Within HSE06+D3(BJ), triclinic C3H5NO2 [P-1] (remark: doubtful: it includes the strain energy of another functional's geometry) is found to have a formation energy of -0.5 eV/atom.

Within SevenNet-l3i5 (machine-learned potential), LaCoZn3 [Pm-3m] is found to have a bulk modulus of 82 GPa.

Within DFT-PBEsol, Zr3Fe2Rh [P4/mmm] is found to have a density of states within about 0.2 eV of the Fermi level of 0.631 states/eV per atom, a spin polarisation near the Fermi level of 43.91 %, a largest spin moment on one atom of 0.776 μB, a magnetocrystalline anisotropy (positive for an easy axis) of -0.005 meV/atom, a magnetocrystalline anisotropy per volume (positive for an easy axis) of -0.050 MJ/m³ and an orbital moment of the most magnetic element of 0.017 μB.

rhombohedral Hf3TaSe8 [R-3m] was studied in rev-vdW-DF2, where its formation energy equals -1.2 eV/atom.

Within MACE-MPA-0 (machine-learned potential), trigonal Cs2Li4UO6 [P-3m1] is found to have a formation energy of -2.2 eV/atom.

Within rSCAN, tetragonal La2NBi [P4/nmm] is found to have a density of states within about 0.2 eV of the Fermi level of 0.082 states/eV per atom.

Within rev-vdW-DF2, monoclinic TiPt2Se4Te2 [Cm] is found to have a density of states within about 0.2 eV of the Fermi level of 0.309 states/eV per atom.

MoRh [P4/mmm] (-2.4% biaxial strain in the (001) plane, other dimensions held) was studied in LAK, where its density of states within about 0.2 eV of the Fermi level equals 0.468 states/eV per atom and its mean Fermi velocity equals 8.089 10⁵ m/s.

tetragonal Sn3PtNi12 [P4/mmm] was studied in DFT-PBEsol, where its magnetic moment equals 0.1 μB/atom.

trigonal LaTiNi2Ge2 [P-3m1] was studied in BLYP (remark: doubtful: it includes the strain energy of another functional's geometry), where its formation energy equals -0.6 eV/atom.

Within DFT-PBEsol, tetragonal Y2ScInAs4 [I-4m2] is found to have a formation energy of -1.0 eV/atom.

Within DFT-r2SCAN, tetragonal KGaPbS4 [I-4] (fixed KGaSnS4 cell) is found to have an elastic Debye temperature of 172.8 K.

Within PET-MAD-S 1.6+D3(BJ) (machine-learned potential), InGa7Se5S3 [P3m1] (-4.5% biaxial strain in the (0001) plane) is found to have an energy relative to the unstrained cell of 42.56 meV/atom and a mean in-plane stress, positive in tension of -6.910 GPa.

An isolated sheet of As5P was studied in DFT-HSE06, where its calculated band gap equals 0.8 eV.

orthorhombic Cd2HgSSe2 [Cmc21] was studied in DFT-PBEsol (remark: doubtful: the gap is so narrow that the bands may be inverted), where its electron effective mass equals 0.03 m_e.

UAs2 [Pnma] (+3.6% biaxial strain in the (100) plane) was studied in SevenNet-0 (machine-learned potential), where its volume equals 22 Å³/atom. In experiments on unstrained UAs2 (P4/nmm), the volume is 21.15 Å³/atom (diffraction).

trigonal Zn3SiS2F6 [P-3m1] was studied in rev-vdW-DF2, where its calculated band gap equals 3.2 eV.

Within rev-vdW-DF2, hexagonal W3TiS8 [P-6m2] is found to have a formation energy of -1.0 eV/atom.

Within DFT-PBEsol, cubic Au2PdAg [Fm-3m] is found to have a formation energy of -0.1 eV/atom.

Within DFT-HSE06, hexagonal PuRhGa [P-62m] (remark: not the ground state) is found to have a magnetic moment of 1.8 μB/atom.

Within DFT (LDA), monoclinic PbH3BCl5NSi [P21/m] is found to have a formation energy of -0.8 eV/atom.

tetragonal SnPtNi6 [P4/mmm] was studied in AM05, where its magnetic moment equals 0.2 μB/atom.

Within vdW-DF-cx, tetragonal SrMg6Al2 [P4/mmm] is found to have a lowest optical phonon at the zone centre (negative if imaginary) of 103.2 cm⁻¹.

Within optB88-vdW, tetragonal CaPt2GaPb [P4/nmm] (ε_biax = -2.4% in the (001) plane, all other strains zero) is found to have a density of states within about 0.2 eV of the Fermi level of 0.470 states/eV per atom.